Calculated properties

crystal & space group & case & functional & remark & volume [Å³/atom] & measured \\
\hline
O3SrTi & P4/mbm & - & DFT-PBE & - & 12.2 & O3SrTi (Pm-3m): volume 11.91 Å³/atom (diffraction) \\
BiFeO3 & R3c & - & DFT-PBEsol & not the ground state & 11.5 & volume 12.46 Å³/atom (298 K, diffraction) \\
ordered Si0.5Ge0.5 & P3m1 & at 1 GPa & GFN1-xTB (tight binding) & - & 22.8 & - \\
FeCoPtNi5 & P4/mmm & -1.2% uniaxial strain along [110] & DFT-PBE & - & 11.6 & - \\
CHfTaW & P-6m2 & - & DFT-r2SCAN & - & 15.2 & - \\
PbSe2Sn & R-3m & - & DFT-PBEsol & - & 27.2 & - \\
MgZnO2 & P4/mmm & -1.5% biaxial strain in the (001) plane & vdW-DF-cx & - & 9.6 & - \\
Na2H2OSe & Pm & - & SevenNet-l3i5 (machine-learned potential) & - & 17.7 & - \\